Computed values

Cr3Si (Pm-3n) by SCAN -> volume 11.1 Å³ per atom [lab value: volume = 11.81 Å³/atom (diffraction)]
TaVCN (P31m, trigonal) by PET-OMat-S (machine-learned potential) -> bulk modulus 275 GPa